Computed values

rhombohedral La<sub>2</sub>Te<sub>2</sub>S (space group R-3m) was studied in DFT (LDA), where its average volume per atom equals 33.2 A^3/atom.
rhombohedral ZnSrO<sub>2</sub> (space group R-3m) (-1% biaxial strain in the (10-10) plane) was studied in SevenNet-0 (machine-learned potential), where its average volume per atom equals 19.5 A^3/atom. Experiment gives unstrained ZnSrO2 (Pnma) a volume of 13.90 Å³/atom (diffraction).
rhombohedral K<sub>3</sub>Rb<sub>3</sub>TeS<sub>2</sub>Se<sub>3</sub> (space group R3) (-1.5% uniaxial strain along [1-100]) was studied in DFT-PBEsol, where its average volume per atom equals 35.4 A^3/atom.
Within DFT (r2SCAN), KBa2BiO5 (space group Immm) (-3% biaxial strain in the (010) plane) is found to have an average volume per atom of 18.2 A^3/atom.